DFT results

PET-OMAD-S (machine-learned potential) run on orthorhombic Nb5Si (Cmmm) finished: V/N = 16.8 Å³/atom
vdW-DF3-opt2 run on zinc-blende mercuric telluride, biaxial ε∥ = +1%, (110) plane finished: V/N = 36.3 Å³/atom [lab value: unstrained HgTe (F-43m): volume 33.85 Å³/atom (diffraction)]
r2SCAN+rVV10 run on tetragonal Pt3Ir5 (P4/mmm) finished: V/N = 14.5 Å³/atom
hybrid DFT (HSE06) run on A15 Nb3Te finished: V/N = 17.9 Å³/atom